Computed values

Crystal	Space group	Case	Functional	Average volume per atom [Å³/atom]	measured
Sc3Ti2Ge3	P6_3/mcm, #193	-	PBEsol	17.7	-
CsK7Si8	Pa-3	-	r2SCAN+rVV10	33.4	-
SiN	Cmc2_1, #36	-	r2SCAN	12.6	-
Cd3Te2S	P3m1	-	r2SCAN+rVV10	31.2	-
BaZrP2	R-3m, #166	-	r2SCAN	25.0	-
NiTh2S4	P2_1, #4	-	r2SCAN	21.5	-
In3AlN4H2Cl2	P2_1/m, #11	-	HSE06+D3	13.8	-
hexagonal InGaO3	P63/mmc	-	PBEsol	11.6	volume 11.42 Å³/atom (diffraction)
Sn2(BF4)F3	Pnma	-	r2SCAN	16.1	Sn2(BF4)F3 (P21/c): volume 16.80 Å³/atom (diffraction)
W35C37	Amm2, #38	-	r2SCAN	10.4	-
InGe15Te31I	P1, #1	non-spin-polarized	r2SCAN+rVV10	34.2	-
Sc12AlSe16	I-43m, #217	-	r2SCAN	22.1	-
Ga12O17	P6_3mc, #186	-	r2SCAN	12.1	-
Ba4Rh6O19	I23, #197	-	r2SCAN	14.1	-
LiSr3AlSb2Se2	P2_1/c, #14	-	r2SCAN+rVV10	28.9	-
EuHg6P16Se	P1, #1	-	r2SCAN+rVV10	21.8	-
Mg13In4Al12	I-43m	-	r2SCAN	20.2	-
Mg2HfTiN4	P2/m, #10	-	r2SCAN+rVV10	10.4	-
Hg4CdTe5	P2_1, #4	-	PBEsol	38.5	-
LaAl4	I4/mmm	-	r2SCAN	21.2	-
CuZn3S4	I-42m, #121	-	r2SCAN	19.0	-
InHf9TaO21	P-1, #2	-	r2SCAN	11.9	-
spinel HgAl2S4	-	-	r2SCAN	19.6	HgAl2S4 (I-4): volume 22.07 Å³/atom (diffraction)
BiHgO2Cl	P21/m	-	r2SCAN+rVV10	19.2	-